Computed values

[r2SCAN+SOC] Pd7In [Fm-3m], Hg substituting for In, 1 in 4: substitution energy = 1.3 eV
[DFT-HSE06] trigonal F6 Li1 Rb1 Rh1 [P312], (11-20) face, 5.3 Å film: calculated band gap = 1.7 eV
[DFT-HSE06] triclinic Al2 Hg1 Se1 Te3 [P1], point defect Sb_{Se}, 1 in 5: lattice constant a = 6.143 Å, lattice constant b = 6.172 Å, lattice constant c = 7.244 Å, mean distance from the doped site to its 3 nearest neighbours = 2.678 Å, change in volume per atom = 1.215 %
[DFT-r2SCAN] orthorhombic Au5 Pd2 Zn1 [Pbam], point defect Ni_{Au} (site 3 of 3), 1 in 20: density of states within about 0.4 eV of the Fermi level = 0.355 states/eV per atom
[HISS] UWO4F4, sheet: electron affinity = 6.9 eV
[ωB97X] monoclinic In1 Nb1 O4 [P2/c]: calculated widest gap near the Fermi level = 9.900 eV, calculated gap between filled and empty levels = 9.900 eV
[DFT-PBEsol] orthorhombic Nb1 Pt3 Ti2 [Imma], (001) face, 11.8 Å film: density of states within about 0.2 eV of the Fermi level = 1.016 states/eV per atom, largest spin moment on one atom = 0.000 μB
[DFT-r2SCAN] rhombohedral In1 Li1 Se2 [R-3m], (10-10) face, 5.6 Å film: ionization energy = 5.0 eV
[DFT-HSE06] CaIrGaAl [R3m]: density of states within about 0.4 eV of the Fermi level = 0.318 states/eV per atom
[DFT (LDA)] hexagonal P3 V5 [P63/mcm]: density of states within about 0.4 eV of the Fermi level = 0.915 states/eV per atom
[DFT-PBEsol] tetragonal Ge2 Ni3 Pt1 [P4mm]: density of states within about 0.4 eV of the Fermi level = 0.286 states/eV per atom, shear modulus (Hill average) = 21.83 GPa, Young's modulus (Hill average) = 63.16 GPa, elastic constant C11 = 239.3 GPa, elastic constant C12 = 176.6 GPa, elastic constant C13 = 156.1 GPa
[DFT-r2SCAN] tetragonal Mg1 N4 Zr3 [I4/mmm], point defect P_{N} (next to 2 Mg and 4 Zr), 1 in 20: lattice constant a = 4.562 Å, lattice constant c = 9.235 Å, mean distance from the doped site to its 6 nearest neighbours = 2.442 Å, change in volume per atom = 2.890 %
[DFT-HSE06] triclinic Ag1 At1 In2 Po3 [P1]: calculated widest gap near the Fermi level = 0.386 eV, calculated gap between filled and empty levels = 0.386 eV
[r2SCAN+SOC] trigonal Be1 Se1 Te2 Zn2 [P3m1], (11-20) face, 10.2 Å film (remark: doubtful: it includes the strain energy of another functional's geometry): surface energy = 0.3 J/m2
[DFT (LDA)] monoclinic ordered Ga1.5Al0.5NAs [Cm], (010) face, 7.1 Å film: ionization energy = 5.1 eV
[DFT-HSE06] ZrAuGaSn [Pmmm], neutral Au-on-Zr antisite, 32-atom cell: density of states within about 0.4 eV of the Fermi level = 0.352 states/eV per atom
[DFT-HSE06] orthorhombic Ga2 Os1 [Fddd]: calculated widest gap near the Fermi level = 1.275 eV, calculated gap between filled and empty levels = 1.275 eV
[DFT-r2SCAN] Mg3LuSc2N3O3 [C2/m]: volume = 11 Å³/atom
[r2SCAN+SOC] rhombohedral Ta2 W3 [R-3m] (remark: doubtful: it includes the strain energy of another functional's geometry): energy of formation = -0.1 eV/atom
[DFT-r2SCAN] trigonal ordered Cd0.5Zn0.5Te [P3m1]: bulk modulus = 44 GPa
[PBEsol+D3] SrAu2SiSe4 [I222], (100) surface, 13.1 Å film: calculated band gap = 1.9 eV
[r2SCAN+SOC] tetragonal In4 Pd5 Zr1 [P4/mmm]: density of states within about 0.2 eV of the Fermi level = 0.372 states/eV per atom
[DFT-PBEsol] tetragonal Ru1 Si3 Sr1 [I4mm], point defect Al_{Si} (4-fold site), 1 in 27: substitution energy = 0.3 eV
[PET-OMat-S (machine-learned potential)] Hf3Zn3N [Fd-3m], Sb substituting for Hf, 1 in 12: substitution energy = 2.6 eV
[DFT-PBEsol] cubic Ag3 Te4 V1 [P-43m]: bulk modulus = 22 GPa
[PET-MAD-S 1.6 (machine-learned potential)] hexagonal As2 Au1 Ti6 [P-62m]: volume = 17 Å³/atom
[DFT-PBEsol] tetragonal Hf1 In1 Pd2 [P4/mmm], under +1.6% of biaxial strain in the (001) plane (on the ordered crystal's own axes): lattice constant a = 3.401 Å, lattice constant c = 6.207 Å
[DFT-HSE06] chalcopyrite ZnSiAs2 [I-42d], point defect Ge_{Zn}, 10% Ge: calculated widest gap near the Fermi level = 0.993 eV, calculated gap between filled and empty levels = 0.407 eV; vs experimental value: undoped ZnSiAs2 (I-42d): band gap 1.74 eV
[DFT-r2SCAN] rhombohedral Bi1 I1 Sr2 [R-3m]: energy of formation = -1.5 eV/atom
[DFT-HSE06] monoclinic O3 V2 [C2/m], (100) face, 5.0 Å film: calculated band gap = 0.0 eV; vs experimental value: bulk O3 V2 (C2/c): band gap 0.6 eV (at an unstated temperature)
[vdW-DF2] trigonal Al2 H2 Sr1 [P-3m1], (11-20) face, 9.0 Å film: work function = 4.0 eV
[DFT-HSE06] tetragonal Si4 Ta1 Zr5 [P4/m], point defect V_{Si}^0, 30-atom cell: density of states within about 0.4 eV of the Fermi level = 0.556 states/eV per atom